DFT results

PET-MAD-S 1.6 (machine-learned potential) run on Pd₂V (No. 71), (010) plane strained biaxially by +1% finished: cell volume per atom = 14.2 A^3/atom [measured: unstrained Pd2V (Immm): volume = 14.18 Å³/atom (diffraction)]
vdW-DF-cx run on 3R-MoSe₂ (No. 160), uniaxially strained by +2% along [0001] finished: CBM effective mass = 0.62 m₀ [measured: MoSe2 (1H monolayer, P63/mmc): electron mass = 0.8 m_e (monolayer, temperature dependence of Shubnikov-de Haas oscillation amplitude)]
r2SCAN run on AlFe₂ (No. 164) finished: a-axis length = 4.086 Å, c-axis length = 2.557 Å, density = 6.230 g/cm3, mean nearest-neighbor separation = 2.477 Å
vdW-DF-cx run on RhIrRu₄Si₂ (No. 115) (remark: doubtful: it includes the strain energy of another functional's geometry) finished: formation energy per atom = -0.02 eV atom⁻¹
r2SCAN run on Zn₃Ni₂Y₃ (No. 189) finished: density = 6.187 g/cm3, mean nearest-neighbor separation = 2.757 Å, a-axis length = 6.964 Å, c-axis length = 3.708 Å, mean Zn-site bond distance (CN = 10) = 2.968 Å
rev-vdW-DF2 run on CrMn3Te8 (R-3m) finished: net spin moment = 0.92 μB/atom
r2SCAN run on PdZn8 (I4/mmm) finished: density = 8.322 g/cm3, mean nearest-neighbor separation = 2.681 Å, a-axis length = 8.165 Å, c-axis length = 3.768 Å, mean Zn-site bond distance (CN = 12) = 2.702 Å
TASK run on ZrCuF₆ (No. 14) finished: calculated E_gap = 0.34 eV
LDA run on Hg₃Cd₅S₈ (No. 156), ordered, space group P3m1, 25% unlike pairs finished: formation energy per atom = -0.51 eV atom⁻¹
r²SCAN+rVV10 run on Mo5Ir3Ni2 (Cm), at 10 GPa finished: cell volume per atom = 13.6 A^3/atom
PBE0 run on K₂SI₃Br₃ (No. 42) finished: threshold energy for strong absorption (10 per micrometer) = 2.512 eV, 589 nm reflectivity = 24.27 %, n at 589 nm = 2.942, k at 589 nm = 0.007, n at 193 nm = 1.438, k at 193 nm = 0.030
HSE12s run on Mg3BN3 (P4/mmm), -2% biaxial strain in the (001) plane finished: threshold energy for strong absorption (10 per micrometer) = 4.721 eV, 589 nm reflectivity = 12.49 %, n at 589 nm = 2.090, k at 589 nm = 0.070, n at 193 nm = 2.205, k at 193 nm = 0.439
PBEsol run on CoCaSr₂S₆ (No. 14), AFM stacking of FM (001) layers finished: net spin moment = 0.00 μB/atom
r²SCAN+D3(BJ) run on NbZrI₆ (No. 162) (remark: doubtful: the cells may be in different spin or electronic states, so their differences needn't come from the stated change) finished: cell volume per atom = 36.5 A^3/atom
r2SCAN run on TaNaAgLiTe₄ (No. 16) (remark: doubtful) finished: mh* (harmonic average over directions) = 0.895 m₀
HSE12 run on Ru7Co (Fm-3m), -1.6% biaxial strain in the (001) plane finished: cell volume per atom = 12.6 A^3/atom
LDA run on HgCdSe₂ (No. 115) finished: calculated E_gap = 0.00 eV
LDA run on Hf3Te2 (I4/mmm), +2.4% biaxial strain in the (001) plane finished: average DOS within approximately ±0.2 eV of the Fermi level = 0.575 states/eV per atom
r2SCAN run on Ge₃Si₃N₈ (No. 146), uniaxially strained by +3% along [0001] finished: cell volume per atom = 10.6 A^3/atom
PET-OMat-S (machine-learned potential) run on Au₂GaLuBa₂Te₆ (No. 12) finished: incompressibility = 33 GPa
PET-MAD-S 1.6+D3(BJ) (machine-learned potential) run on Ag₅FBr₄ (No. 139) (remark: without LO-TO splitting) finished: highest phonon wavenumber at q = 0 (without LO–TO splitting) = 227 cm⁻¹
HSEsol run on Al₂CuPt₂MnTi₂ (No. 115) finished: average DOS within approximately ±0.2 eV of the Fermi level = 0.112 states/eV per atom
PBEsol run on Sn₂Ga₄FeSc₂ (No. 139), (001) plane strained biaxially by -0.75% (remark: doubtful) finished: average DOS within approximately ±0.2 eV of the Fermi level = 0.274 states/eV per atom
LDA run on Co₄TiZr₃Ge₄ (No. 6), uniaxially strained by +0.8% along [100] finished: average DOS within approximately ±0.4 eV of the Fermi level = 0.742 states/eV per atom
LDA run on K2TeI6 (R-3) finished: formation energy per atom = -1.09 eV atom⁻¹
PBEsol run on Ca2Ga2O5 (Ima2) finished: calculated E_gap = 2.32 eV
BEEF-vdW run on Zn₄AuPt₃ (No. 123) finished: cell volume per atom = 15.4 A^3/atom
PBEsol run on layered perovskite MnRb₂F₄ finished: GH = 19.38 GPa, Young's modulus (Voigt–Reuss–Hill average) = 50.73 GPa, elastic constant C11 = 78.40 GPa, elastic constant C12 = 23.71 GPa, elastic constant C13 = 29.24 GPa, elastic constant C33 = 76.82 GPa
rev-vdW-DF2 run on ZrHf₃S₅Te₃ (No. 156), +2.4% biaxial (0001) strain at constant perpendicular cell length finished: average DOS within approximately ±0.4 eV of the Fermi level = 0.280 states/eV per atom, elastic strain energy = 10.98 meV atom⁻¹, mean in-plane stress σ∥ (positive = tensile) = 2.916 GPa
PBEsol run on Zn₆RuFe (No. 63), [010], [001] shear strain component = +0.75% finished: calculated E_gap = 0.00 eV
MACE-MPA-0 (machine-learned potential) run on Hf₆CSb (No. 148) (remark: without LO-TO splitting) finished: highest phonon wavenumber at q = 0 (without LO–TO splitting) = 448 cm⁻¹
PBEsol run on CaSbO₃ (No. 12) finished: incompressibility = 141 GPa